DFT results

formula; space group; case; method; remark; result; experiment
orthorhombic NbTaCN; Pmm2; ε_biax = +2.4% in the (010) plane; r2SCAN; -; lowest q = 0 optical phonon frequency ν_opt (minus sign if imaginary) 148.9 cm^-1; -
orthorhombic ordered Zr0.25Ti0.75Si0.5Ge0.5; Pmm2; -; PET-OMat-S (machine-learned potential); -; lowest q = 0 optical phonon frequency ν_opt (minus sign if imaginary) 24.31 cm^-1; -
HfZr3O8; Pmm2; +1.6% biaxial strain in the (100) plane, other dimensions held; PET-MAD-S 1.6+D3(BJ) (machine-learned potential); without LO-TO splitting; highest Γ-point phonon frequency 689 cm^-1; -
triclinic TiMgS3; P1; -; MACE-MPA-0 (machine-learned potential); -; "shear modulus (VRH average) 27.43 GPa; Hill-averaged Young's modulus 65.93 GPa; Voigt-Reuss-Hill Poisson ratio ν_VRH 0.202; polycrystalline longitudinal sound velocity 5.146 km/s; aggregate shear-wave velocity VS 3.146 km/s; ΘD (elastic) 379.9 K"; -
rhombohedral ordered MnSe0.5Te0.5; R-3m; strained +1.2% in shear between [11-20] and [1-100]; PBEsol; -; net spin moment 0.00 μB per atom; -
cubic AlSb; F-43m; ε_biax = -1.2% in the (111) plane; PET-OMAD-S (machine-learned potential); -; atomic volume 28.6 A^3/atom; unstrained AlSb (F-43m): volume 28.86 Å³/atom (diffraction)
tetragonal Ti2CO2; I-4m2; -; PBE+D3(BJ); -; "lattice parameter a 3.274 Å; c 11.71 Å; calculated density 3.697 g/cm³; mean nearest-neighbor separation 1.880 Å; minimum distance from Ti to its nearest neighbors 1.840 Å; largest Ti–ligand distance in the first coordination shell 2.040 Å"; -
tetragonal ordered PbHf0.5Zr0.5O3; P4/mmm; -; AM05; doubtful; mh* (harmonic average over directions) 1.610 m0; -
monoclinic Nb7ZrN8; P2/m; -; PET-OMat-S (machine-learned potential); -; E_f -1.04 eV atom⁻¹; -
rhombohedral CdBaF2Cl2; R-3m; constrained to the BaHgF2Cl2 lattice; PBEsol; doubtful; avg. NN distance at the Cd site (2 neighbors) 2.352 Å; -
Cd2Zn2S3Se; P3m1; -; PBEsol; -; "c13 44.28 GPa; c33 122.5 GPa; c44 18.74 GPa; Voigt-Reuss-Hill Poisson ratio ν_VRH 0.345; polycrystalline longitudinal sound velocity 4.385 km/s; aggregate shear-wave velocity VS 2.132 km/s"; -
rhombohedral ordered Hg0.5Cd0.5S0.5Te0.5; R3m; constrained to the HgZnSTe lattice; PBE; -; "mean nearest-neighbor separation 2.570 Å; avg. NN distance at the Cd site (4 neighbors) 2.638 Å"; -
C15 Co2Nb; -; ε_biax = -3% in the (001) plane; PBE; -; "density of states within about 0.2 eV of the Fermi energy 1.573 states/eV per atom; max. atomic spin moment ms 0.003 Bohr magnetons; ⟨σ∥⟩ (tension positive) -12.39 GPa"; -
AlPd5I2; -; freestanding sheet; PBE; -; work function 4.29 eV; -
trigonal HfGeSi2O8; P3m1; -; r2SCAN; -; conduction-band effective mass 0.62 m0; -
CoNi3Si4; Pm; -; r2SCAN+rVV10; -; density of states within about 0.2 eV of the Fermi energy 0.259 states/eV per atom; -
rhombohedral ordered In0.8Al0.2Sb; R3m; -; PET-MAD-S 1.6 (machine-learned potential); -; lowest q = 0 optical phonon frequency ν_opt (minus sign if imaginary) 27.41 cm^-1; -
zinc-blende SiC; -; +1% [110] uniaxial strain; PW91; -; conduction-band effective mass 0.30 m0; unstrained SiC (zincblende, F-43m): electron mass 0.31 m_e
ScGaN2; R-3m; on the lattice of ScInN2; revPBE; -; mh* (harmonic average over directions) 0.605 m0; -
orthorhombic VCuSSe; Pmm2; -; PBEsol; -; largest Se–ligand distance in the first coordination shell 2.416 Å; -
Ta4NbC5; I4/mmm; +2.4% shear strain between [001] and [110]; PBE; -; "density of states within about 0.2 eV of the Fermi energy 0.325 states/eV per atom; elastic strain energy 3.650 meV atom⁻¹; shear component of the stress tensor 4.262 GPa"; -
2H-WTe2; P63/mmc; -; rev-vdW-DF2; -; lowest q = 0 optical phonon frequency ν_opt (minus sign if imaginary) 22.69 cm^-1; -
ScZnAlO4; R3m; -; HSE06; -; computed min. direct gap 5.096 eV; -
monoclinic ordered Ge1.5Si1.5N4; C2; ε_biax = +1.6% in the (001) plane; PBEsol; -; "largest N–ligand distance in the first coordination shell 1.879 Å; relative change in the (001) interplanar spacing -0.952 %"; -
CdZnO2; R3m; -1% biaxial strain in the (11-20) plane; PBE+D3(BJ); -; computed energy band gap 0.00 eV; -
trigonal ordered Si0.5Ge0.5; P3m1; -; GW (G₀W₀@PBE); -; computed min. direct gap 1.083 eV; -
orthorhombic ordered NbAs0.25P0.75; Pmm2; -1.5% [010] uniaxial strain; PBEsol; -; "elastic strain energy 2.817 meV atom⁻¹; uniaxial stress σ (positive in tension) -3.611 GPa"; -
tetragonal BiLiO2; P4mm; -; LDA; -; computed energy band gap 1.51 eV; -
orthorhombic HfPbLi2Se4; Pmm2; -; PBE; -; mh* (harmonic average over directions) 0.471 m0; -
tetragonal Mn3Fe13; P4/mmm; -; MEAM (force field); without LO-TO splitting; highest Γ-point phonon frequency 281 cm^-1; -
trigonal ordered WS0.5SeTe0.5; P3m1; P3m1 atomic arrangement with 5% mixed pairs; PET-MAD-S 1.6+D3(BJ) (machine-learned potential); -; ΔE relative to the P3m1 ordered structure (0% unlike pairs) 0.494 meV atom⁻¹; -
CuFeSe2; P-42m; +3% biaxial strain in the (001) plane; PBEsol; -; relative change in the (001) interplanar spacing -2.395 %; -